DFT results

PBEsol gives ε-Cu3Sn (Pmmn) a mean atomic volume of 14 Å3/atom. As measured, it has a volume of 14.05 Å³/atom (diffraction). LAK gives YAlO2S (P4mm) a median optical transition energy of 8.771 eV. HSE06 predicts that V5RuGe2 (P-4m2) has a mean atomic volume of 13 Å3/atom. r2SCAN+D3(BJ) predicts that TiMo3SSe7 (Pm) has a mass per unit volume of 6.242 g/cm³, an average nearest-neighbour interatomic distance of 2.499 Å, a unit-cell edge length a of 5.786 Å, a unit-cell parameter b of 3.315 Å, a cell length c of 12.77 Å and a cell angle beta (conventional cell) of 90.13 °.